Q: What does PBEsol give for MoRh2Al3 [P4/mmm]?
A: The lowest zone-center optical phonon frequency (negative if imaginary) is 118.2 cm⁻¹.

Task: estimate the PET-OMAD-S+D3(BJ) (machine-learned potential) result for ordered In0.5Ga0.5Se [Cm] (remark: doubtful: it relaxed to a cell whose proportions differ from the given one's by over 8%).
Answer: volume 22.2 A^3/atom

Task: estimate the TM result for In5NAs4 [Imm2] (remark: doubtful: it includes the strain energy of another functional's geometry).
Answer: E_form -0.06 eV atom⁻¹

Q: What does evGW0@r2SCAN give for KTlIn2Cl4 [P2/m]?
A: The calculated energy band gap is 3.57 eV.

Task: estimate the SevenNet-l3i5 (machine-learned potential) result for Cs2PdH4 [I4/mmm].
Answer: E_form -0.28 eV atom⁻¹

Q: What does r2SCAN+D3(BJ) give for ordered Mg0.75Zn0.25S0.5Se0.5 [R3m]?
A: The E_form is -1.38 eV atom⁻¹.

Task: estimate the PBEsol result for Zr4SiC2Sb [P-6m2].
Answer: elastic stiffness c33 263.3 GPa, elastic stiffness c44 117.8 GPa, Poisson's ratio (Voigt–Reuss–Hill average) 0.278, speed of sound (longitudinal, polycrystalline) 6.228 km s⁻¹, transverse elastic wave velocity in the polycrystal 3.454 km s⁻¹ and elastic-constant Debye temperature T_D 449.1 K

Q: What does mTASK give for InGa6P4Sb3 [Cm]?
A: The calculated energy band gap is 0.83 eV.

Q: What does PBEsol give for AgBS2 [I-42d]?
A: The elastic stiffness c33 is 116.2 GPa, the elastic stiffness c44 is 11.19 GPa, the maximum zone-centre phonon frequency ω_max of the modelled cell is 648.2 cm⁻¹, the Poisson's ratio (Voigt–Reuss–Hill average) is 0.404, the speed of sound (longitudinal, polycrystalline) is 5.260 km s⁻¹ and the transverse elastic wave velocity in the polycrystal is 2.108 km s⁻¹.

Q: What does PBEsol give for Ca3Se2Te [P-3m1]?
A: The E_form is -1.90 eV atom⁻¹.

Q: What does PBEsol give for VNb [Imma]?
A: The D(E) averaged from about 0.4 eV below to about 0.4 eV above E_F is 1.544 states/eV per atom.

Task: estimate the HSE06 result for Mg2CoSn [P6_3/mmc] (-1% [11-20] uniaxial strain).
Answer: calculated energy band gap 0.00 eV

Task: estimate the r²SCAN result for Ta4Pt [Fmmm].
Answer: density ρ 17.53 g/cm^3, mean nearest-neighbour distance 2.782 angstrom, lattice constant a 3.547 angstrom, b lattice parameter 4.423 angstrom, lattice constant c 22.19 angstrom and avg. NN distance at the Pt site (14 neighbors) 2.972 angstrom

Task: estimate the r²SCAN result for GeSiC2 [R3m] (remark: doubtful: two programs disagree under PBEsol).
Answer: phonon thermal conductivity κ_ph in the plane normal to c at room temperature 212.9 W m⁻¹ K⁻¹

Q: What does HSE06 give for Ag6Ga [C2/m]?
A: The D(E) averaged from about 0.2 eV below to about 0.2 eV above E_F is 0.231 states/eV per atom.

Q: What does r²SCAN give for Ru3IrNi2 [P3m1]?
A: The shear modulus (VRH average) is 131.8 GPa, the VRH Young's modulus is 344.4 GPa, the elastic stiffness c11 is 505.7 GPa, the elastic stiffness c12 is 205.3 GPa, the elastic stiffness c13 is 187.7 GPa and the elastic stiffness c33 is 499.5 GPa.

Task: estimate the r²SCAN result for Ni2Si [P-62m] (remark: without LO-TO splitting).
Answer: highest Γ-point phonon frequency 407 cm⁻¹

Task: estimate the PBEsol result for LiLuS2 [R-3m].
Answer: ε(0) 17.3

Task: estimate the r²SCAN result for NaCoF6 [R-3] (remark: doubtful: two programs disagree under PBEsol).
Answer: volume 12.7 A^3/atom

Task: estimate the TM result for ordered In0.8Al0.2P [R3m].
Answer: calculated energy band gap 1.18 eV
In the lab, In0.8Al0.2P (P63mc) shows a band gap of 1.8 eV (nanostructure, 300 K, broad cathodoluminescence peak assigned to the shell).

Task: estimate the HSE06 result for YPd6Sb [P4/mmm].
Answer: D(E) averaged from about 0.2 eV below to about 0.2 eV above E_F 0.366 states/eV per atom

Task: estimate the r2SCAN+D3(BJ) result for LiNCO [Cmcm] (remark: without LO-TO splitting).
Answer: highest Γ-point phonon frequency 2237 cm⁻¹

Task: estimate the PBEsol result for MgScZnSn [F-43m].
Answer: direction-averaged resistivity scaling figure of merit (ρ_0λ) 9.291 10⁻¹⁶ Ω m²

Task: estimate the r²SCAN result for AgZn2Ga [R3m] (shear strain of +3.38% between the [1-100] and [11-20] directions) (remark: without LO-TO splitting).
Answer: highest Γ-point phonon frequency 205 cm⁻¹

Q: What does PBEsol+SOC give for CoPdNi4 [F-43m] (remark: doubtful)?
A: The net magnetization is 0.76 μB per atom.

Q: What does r²SCAN give for Ag7Sn [Fm-3m] ((111)-plane biaxial strain: +0.5%)?
A: The D(E) averaged from about 0.2 eV below to about 0.2 eV above E_F is 0.242 states/eV per atom, the energy difference ΔE with respect to the unstrained lattice is 0.472 meV atom⁻¹ and the half-trace of the in-plane stress tensor (compression negative) is 0.836 GPa.

Q: What does BLYP give for TiVCo2Bi2 [P-4m2]?
A: The volume is 19.1 A^3/atom.

Q: What does vdW-DF3-opt1 give for Ta2ZrMoP4 [P3m1]?
A: The D(E) averaged from about 0.2 eV below to about 0.2 eV above E_F is 0.314 states/eV per atom.

Task: estimate the PET-OMAD-S (machine-learned potential) result for MgRhAgGa [F-43m] (remark: without LO-TO splitting).
Answer: highest Γ-point phonon frequency 285 cm⁻¹

Task: estimate the rSCAN result for HfLi2 [P6/mmm].
Answer: volume 19.0 A^3/atom

Q: What does HSE06+D3(BJ) give for HfTeSe [C2/m] (at 6 GPa)?
A: The calculated energy band gap is 0.00 eV.

Task: estimate the r²SCAN result for RbKCaH4 [I4mm] (shear strain of +1.8% between the [001] and [100] directions).
Answer: mean nearest-neighbour distance 2.409 angstrom, shortest Rb–X distance (X in the first shell) 2.799 angstrom and maximum distance from Rb to its first-shell neighbors 3.147 angstrom